Within SevenNet-0 (machine-learned potential), hexagonal VMo2N3 (space group P-6m2) (remark: without LO-TO splitting) is found to have a highest zone-center phonon of 444 cm⁻¹.
Within CHGNet 0.3.0 (machine-learned potential), cubic InCrF4 (space group P-43m) (remark: without LO-TO splitting) is found to have a highest zone-center phonon of 332 cm⁻¹.
hexagonal tin antimonide (space group P6/mmm) was studied in LDA (remark: without LO-TO splitting), where its highest zone-center phonon equals 131 cm⁻¹.
Within vdW-DF-cx, trigonal CdZnSSe (space group P3m1) (remark: without LO-TO splitting) is found to have a highest zone-center phonon of 286 cm⁻¹.
rock-salt lithium hydride (+1% uniaxial strain along [111]) was studied in PBE (remark: without LO-TO splitting), where its highest zone-center phonon equals 581 cm⁻¹. In experiments on unstrained LiH (Fm-3m), the highest zone-centre phonon is 590.4 cm⁻¹ (zone-centre TO phonon).
δ-titanium nitride (-3.6% uniaxial strain along [111]) was studied in SevenNet-0 (machine-learned potential) (remark: without LO-TO splitting), where its highest zone-center phonon equals 521 cm⁻¹.
Cu2ScAlO4 (space group C2/m) (on the lattice of Cu2InAlO4) was studied in PBE (remark: without LO-TO splitting), where its highest zone-center phonon equals 655 cm⁻¹.
Within LDA, wurtzite InAs (space group P63mc) (+1% biaxial strain in the (11-20) plane) (remark: without LO-TO splitting) is found to have a highest zone-center phonon of 217 cm⁻¹. Experiment gives InAs (P63mc) a highest zone-centre phonon of 217.2 cm⁻¹ (nanostructure, 78 K, Raman scattering).
orthorhombic Al4P3As (space group Amm2) was studied in PBE (remark: without LO-TO splitting), where its highest zone-center phonon equals 418 cm⁻¹.
InGa3As4 (space group Amm2) was studied in GFN1-xTB (tight binding) (remark: without LO-TO splitting), where its highest zone-center phonon equals 235 cm⁻¹.
tetragonal Li2HCl (space group P4/mbm) was studied in PBE (remark: without LO-TO splitting), where its highest zone-center phonon equals 889 cm⁻¹.
Sc2O2Te (space group I4/mmm) was studied in PBEsol (remark: without LO-TO splitting), where its highest zone-center phonon equals 558 cm⁻¹.
Within PET-OMat-S (machine-learned potential), hexagonal Zn2SSe (space group P63mc) (+3% biaxial strain in the (0001) plane, other dimensions held) (remark: without LO-TO splitting) is found to have a highest zone-center phonon of 301 cm⁻¹.
A sheet of MoWS4 was studied in PET-MAD-S 1.6+D3(BJ) (machine-learned potential) (remark: without LO-TO splitting), where its highest zone-center phonon equals 423 cm⁻¹.
pyrite-type magnesium ditelluride (space group Pa-3) (-0.75% biaxial strain in the (111) plane) was studied in PET-OMat-S+D3(BJ) (machine-learned potential) (remark: without LO-TO splitting), where its highest zone-center phonon equals 239 cm⁻¹.
Within PBEsol, trigonal InAl3N4 (space group P3m1) (remark: without LO-TO splitting) is found to have a highest zone-center phonon of 807 cm⁻¹.